{"formula": "LaMn5Co2O12", "sg": "C2/m", "xc": "PBE+U", "E_f [eV atom⁻¹]": -2.08}
{"formula": "Ce2CoAgIn", "sg": "Pmc21", "xc": "PBE", "V/N [Å³ per atom]": 22.8}
{"formula": "IrRhPt6", "sg": "P-6m2", "case": "ε_biax = -3.6% in the (0001) plane", "xc": "PBE", "near-Fermi-level density of states (DOS, window half-width ≈ 0.2 eV) [states/eV per atom]": 1.535}
{"formula": "zirconium germanate", "sg": "Cmmm", "xc": "PBE", "directionally averaged hole effective mass (harmonic mean) [m_e]": 1.738}
{"formula": "germanium monoxide", "case": "2D form", "xc": "PBEsol", "ionization energy [eV]": 5.69}
{"formula": "tin monosulfide", "case": "2D form, in-plane strain: -0.75%, biaxial", "xc": "PBEsol", "remark": "doubtful", "CBM effective mass [m_e]": 0.15}
{"formula": "Ag5HgSbO6", "sg": "P-31c", "case": "ε_biax = -1.2% in the (11-20) plane", "xc": "MACE-MPA-0 (machine-learned potential)", "V/N [Å³ per atom]": 15.1}
{"formula": "TaW2ReSe8", "sg": "Pmm2", "case": "+1.6% uniaxial strain along [001]", "xc": "LDA", "magnetization M [Bohr magnetons per atom]": 0.00}
{"formula": "Nb5N6", "sg": "P63/mcm", "xc": "LDA", "E_f [eV atom⁻¹]": -1.55}
{"formula": "hexagonal lanthanum oxysulfide", "xc": "PBE", "lowest zone-center optical phonon frequency (negative if imaginary) [cm⁻¹]": 100.0, "one-third of the trace of the high-frequency dielectric tensor": 5.234, "measured": "electronic permittivity = 4.67"}
{"formula": "PtHg2", "sg": "P4/mmm", "xc": "PBEsol", "V/N [Å³ per atom]": 21.9, "measured": "volume = 21.33 Å³/atom (diffraction)"}
{"formula": "SnSi5C6", "sg": "P3m1", "case": "-3% uniaxial deformation along [11-20]", "xc": "LDA", "mean transverse strain ε_trans [%]": 0.472}
{"formula": "dimolybdenum carbide", "sg": "Pbcn", "xc": "PBE", "V/N [Å³ per atom]": 12.5}
{"formula": "orthorhombic NiGe", "sg": "Pnma", "case": "-0.8% uniaxial strain along [100]", "xc": "PBE", "near-Fermi-level density of states (DOS, window half-width ≈ 0.2 eV) [states/eV per atom]": 0.328, "ΔE vs. the undeformed cell [meV/atom]": 0.453, "uniaxial stress (tension positive) [GPa]": -1.160}
{"formula": "V2TlO5", "sg": "Pmn21", "xc": "r²SCAN", "largest local magnetic moment (spin contribution) [μ_B]": 0.890}
{"formula": "In2GaPAs2", "sg": "Immm", "case": "under an applied pressure of 4 GPa", "xc": "WC", "near-Fermi-level density of states (DOS, window half-width ≈ 0.2 eV) [states/eV per atom]": 0.505}
{"formula": "SnO", "case": "sheet", "xc": "WC", "electron affinity χ [eV]": 2.22}
{"formula": "manganese silicon nitride", "sg": "Cm", "xc": "SevenNet-0+D3(BJ) (machine-learned potential)", "V/N [Å³ per atom]": 10.0, "measured": "MnSiN2 (Pna21): volume = 10.83 Å³/atom (diffraction)"}
{"formula": "Si3C2Ge", "sg": "Imm2", "xc": "LAK", "near-Fermi-level density of states (DOS, window half-width ≈ 0.2 eV) [states/eV per atom]": 0.118}
{"formula": "Sr2CrN3", "sg": "P-1", "xc": "MS2", "V/N [Å³ per atom]": 15.6, "measured": "volume = 15.60 Å³/atom (173 K, diffraction)"}
{"formula": "Sr2TiMnO6", "sg": "P4/mmm", "case": "under an applied pressure of 12 GPa", "xc": "PBE", "remark": "not the ground state", "magnetization M [Bohr magnetons per atom]": 0.30}
{"formula": "GeSi3", "sg": "Fmm2", "case": "-0.5% uniaxial deformation along [001]", "xc": "PBEsol", "lowest zone-center optical phonon frequency (negative if imaginary) [cm⁻¹]": 112.8}
{"formula": "1T-hafnium disulfide", "sg": "P-3m1", "xc": "r2SCAN+D3(BJ)", "lowest zone-center optical phonon frequency (negative if imaginary) [cm⁻¹]": 159.4}
{"formula": "SnSi3O8", "sg": "P1", "xc": "PBEsol", "V/N [Å³ per atom]": 18.9}
{"formula": "zinc selenide", "sg": "P63mc", "case": "keeping the MnSe lattice", "xc": "PET-OMat-S (machine-learned potential)", "elastic stiffness coefficient c44 [GPa]": 22.26, "Poisson's ratio from the Hill-averaged bulk and shear moduli": 0.205, "isotropic aggregate VP [km s⁻¹]": 3.821, "S-wave velocity of the polycrystalline material [km s⁻¹]": 2.327, "Debye temperature from elastic wave velocities [K]": 257.8, "measured": "unstrained ZnSe (F-43m): Poisson's ratio = 0.29, longitudinal speed of sound = 4.58 km/s, transverse speed of sound = 2.46 km/s, Debye temperature = 273 K (from elastic constants, from measured elastic constants)"}
{"formula": "copper", "xc": "rVV10", "elastic stiffness coefficient c44 [GPa]": 74.18, "measured": "C44 = 75.4 GPa (cubic, single crystal, 298 K)"}
{"formula": "hexagonal cadmium telluride", "sg": "P63mc", "xc": "r2SCAN+rVV10", "theoretical Eg [eV]": 1.30, "measured": "CdTe (wurtzite, P63mc): band gap = 1.53 eV (nanostructure, micro-photoluminescence)"}
{"formula": "Ga2Al2P3As", "sg": "Amm2", "case": "-1.2% uniaxial strain along [010]", "xc": "PBEsol+D3", "ΔE vs. the undeformed cell [meV/atom]": 1.191, "uniaxial stress (tension positive) [GPa]": -1.502}
{"formula": "WSeTe", "case": "2D form", "xc": "r2SCAN+rVV10", "ionization energy [eV]": 4.98}
{"formula": "CdGeI4", "sg": "Pm", "case": "-1.5% uniaxial deformation along [010]", "xc": "vdW-DF-C09", "theoretical Eg [eV]": 1.71}
{"formula": "Cd3HgS4", "sg": "P3m1", "case": "keeping the Cd3HgSe4 lattice", "xc": "PET-OMAD-S (machine-learned potential)", "remark": "without LO-TO splitting", "highest-frequency Γ mode without LO–TO splitting [cm⁻¹]": 244}
{"formula": "TaNbCo6", "sg": "P4/mmm", "case": "ε_biax = -1.6% in the (001) plane", "xc": "PBEsol", "cell parameter a [Å]": 5.000, "c [Å]": 3.649, "D_calc [g cm⁻³]": 11.42, "mean NN distance [Å]": 2.498, "distance from niobium to the closest atom in its first coordination shell [Å]": 2.500, "maximum first-shell bond length around niobium [Å]": 2.538}